PET-OMat-S (machine-learned potential) run on tetragonal ordered LaRh2Ga0.5Al1.5 in P-4m2, #115 finished: heat of formation = -0.88 eV per atom
optB86b-vdW run on tetragonal MnPd in P4/mmm, #123, [001] axis strained by +1.5%, remaining dimensions unchanged finished: net spin moment = 0.00 μB per atom
SevenNet-0 (machine-learned potential) run on orthorhombic ordered Sn0.2Ge0.4Si0.4 in Imm2, #44 finished: lowest optical-branch frequency at the BZ center (negative for an imaginary mode) = 44.40 cm^-1
HSEsol run on anorpiment (As2S3), under 0.5 GPa pressure finished: theoretical energy band gap = 2.51 eV [measured: As2S3 (amorphous) at ambient pressure: optical gap 2.32 eV (298 K, Tauc gap)]
PBE0 run on monoclinic AcLaSeTe3Tl2 in C2/m, #12 finished: theoretical minimum vertical band gap = 2.673 eV
BLYP run on orthorhombic CoGa4IrSc2 in Amm2, #38, biaxial ε∥ = +2%, (001) plane (remark: doubtful: the average over energy may be far from the value at the Fermi level itself, and can even change the other way) finished: D(E) averaged from about 0.2 eV below to about 0.2 eV above EF = 0.674 states/eV per atom
MACE-MPA-0 (machine-learned potential) run on tetragonal Al2CoCuPt2Ta2 in P-4m2, #115 finished: V/N = 14.8 Å3/atom
r2SCAN run on monoclinic Fe2O7P2 in P21/c, #14 finished: theoretical energy band gap = 0.97 eV
r2SCAN run on tetragonal Al2Co2RhRuTi2 in P-4m2, #115 finished: ρ = 7.445 g/cc, average nearest-neighbor distance = 2.571 Å, length of lattice vector a = 4.207 Å, cell length c = 5.943 Å, avg. NN distance at the Ru site (8 neighbors) = 2.572 Å
PBEsol run on Mn4Si7 in P-4c2, +1.6% uniaxial strain along [001], other dimensions held (remark: doubtful: the result may have an error that comes from the set-up or the analysis) finished: electron effective mass = 2.77 m_e
r2SCAN run on monoclinic ordered ZnInAsSe0.5S0.5 in Pm, #6, shear strain of +3.38% between the [100] and [010] directions finished: optical transition energy (median) = 4.686 eV, E(ε) − E(0) = 1.634 meV per atom, shearing stress = 0.614 GPa
HSE06 run on rhombohedral C5CrMo2Zr2 in R3m, #160 finished: D(E) averaged from about 0.2 eV below to about 0.2 eV above EF = 0.158 states/eV per atom, spin polarisation in the vicinity of the Fermi level = -12.77 %, maximum spin magnetic moment on a single atom = 2.463 Bohr magnetons
r2SCAN run on tetragonal O4SiTi in I41/a, #88, +4.5% strain applied along the [110] axis finished: E(ε) − E(0) = 16.96 meV per atom, σ_uniaxial (tensile > 0) = 13.49 GPa
revM11 run on α-Al2O4Sr, -1.5% biaxial strain in (010), no Poisson relaxation finished: theoretical minimum vertical band gap = 11.75 eV, optical transition energy (median) = 19.48 eV [measured: unstrained Al2O4Sr (P21): optical gap 6.5 eV (onset of fundamental absorption in VUV spectra)]
PBEsol+DMFT run on CdCu4S5 in I-4 finished: max. long-lived d moment (PM state) = 0.035 Bohr magnetons, max. instantaneous d moment = 0.546 Bohr magnetons, effective mass enhancement = 1.038
vdW-DF-cx run on orthorhombic ordered Hf0.5Zr0.5OSe in Pmm2, #25, under 5 GPa pressure finished: theoretical minimum vertical band gap = 0.802 eV
PBEsol run on triclinic Ni3Pd8Pt in P1, #1 finished: length of lattice vector a = 5.218 Å, unit cell dimension b = 5.394 Å, cell length c = 6.879 Å, ρ = 12.30 g/cc, average nearest-neighbor distance = 2.597 Å, shortest bond length from Pt to its first coordination sphere = 2.576 Å
r2SCAN run on epsilon-Ti2N in P42/mnm, -4.5% uniaxial strain along [001] finished: D(E) averaged from about 0.2 eV below to about 0.2 eV above EF = 0.443 states/eV per atom, E(ε) − E(0) = 36.37 meV per atom, σ_uniaxial (tensile > 0) = -21.65 GPa
PBEsol run on orthorhombic CoMo5Ta2 in Pmmm, #47 (remark: without LO-TO splitting) finished: ω_max(Γ) = 258 cm^-1
PBEsol run on monoclinic In2Sc6SnZn6 in C2/m, #12 finished: theoretical energy band gap = 0.00 eV
OFR2 run on Mg3GaN3 in P63/mmc finished: electron effective mass = 0.15 m_e
PBEsol run on monoclinic ordered Sr0.5Ca0.5O2 in C2/m, #12 finished: Hill shear modulus = 34.00 GPa, VRH Young's modulus = 89.43 GPa, VRH Poisson's ratio = 0.315, longitudinal wave speed cL in a polycrystal = 5.686 km s⁻¹, polycrystalline shear wave velocity = 2.955 km s⁻¹
r2SCAN run on tetragonal Co4Ge3Ti in I4/mmm, #139 finished: elastic modulus C13 = 136.9 GPa, elastic modulus C33 = 279.9 GPa, elastic modulus C44 = 35.60 GPa, maximum spin magnetic moment on a single atom = 1.086 Bohr magnetons, VRH Poisson's ratio = 0.369, longitudinal wave speed cL in a polycrystal = 5.455 km s⁻¹
LDA run on tetragonal GeMn2Se4 in I-42m, #121 (remark: doubtful: it includes the strain energy of another functional's geometry) finished: heat of formation = -0.13 eV per atom
rVV10 run on monoclinic C5FeO5 in C2/c, #15, biaxial ε∥ = +1%, (001) plane finished: V/N = 15.3 Å3/atom [measured: unstrained C5FeO5 (C2/c): volume 16.01 Å³/atom (diffraction)]
SevenNet-l3i5 (machine-learned potential) run on tetragonal AlO8Ta2Ti in I-4, #82 finished: lowest optical-branch frequency at the BZ center (negative for an imaginary mode) = 78.70 cm^-1
r2SCAN run on hexagonal BeHgP in P63/mmc, #194, in the NaBeP lattice finished: average nearest-neighbor distance = 2.429 Å, avg. NN distance at the Hg site (12 neighbors) = 3.042 Å
HSE06+D3 run on monoclinic CF2OS in P21/c, #14, biaxial ε∥ = -1.5%, (010) plane finished: length of lattice vector a = 5.721 Å, unit cell dimension b = 9.419 Å, cell length c = 6.595 Å, ρ = 2.035 g/cc, average nearest-neighbor distance = 1.381 Å, shortest bond length from C to its first coordination sphere = 1.188 Å
BEEF-vdW run on tetragonal SnZr3 in I-4, #82 finished: V/N = 23.6 Å3/atom [measured: SnZr3 (Pm-3n): volume 22.31 Å³/atom (diffraction)]
PBEsol run on Ti2SiN in R-3m finished: heat of formation = -1.26 eV per atom
PBE0-1/3 run on monoclinic ordered In0.6Al0.2Ga0.2P0.2As0.8 in C2, #5, biaxial ε∥ = -4.5%, (100) plane finished: theoretical minimum vertical band gap = 2.226 eV
r2SCAN run on Ba2SrAl2SnO9 in P-3m1, +0.75% biaxial strain in the (0001) plane finished: ε⊥ (normal to the (0001) plane) = -0.505 %